C3H3S2I (space group P-1, #2) by r²SCAN+D4 => energy of formation 0.05 eV per atom
Bi2MgSe4 (space group R-3m, #166) by r²SCAN+rVV10 => density 6.74 g/cm³, energy above competing phases 12 meV/atom, cohesive energy 3.25 eV/atom
Sr3Fe4O7 (space group Cmmm, #65) by r²SCAN+U => volume 13.9 Å³ per atom
Cs2SrGe4 (space group R3, #146) by HSE06 hybrid DFT => energy of formation -0.27 eV per atom
Cs2MgNiO4 (space group I-4, #82) by r²SCAN+U => volume 18.5 Å³ per atom
CuHg2GaTe4 (space group I-42m) by r²SCAN+rVV10 => bulk modulus 49 GPa
lanthanum(III) bromide (LaBr3) (space group R-3, #148) by r²SCAN+D4 => volume 41.0 Å³ per atom [experiment: LaBr3 (P63/m): volume 30.98 Å³/atom (diffraction)]
Rb2ZrTe3 (space group Cmcm, #63) by DFT (PBE) => calculated band gap 0.72 eV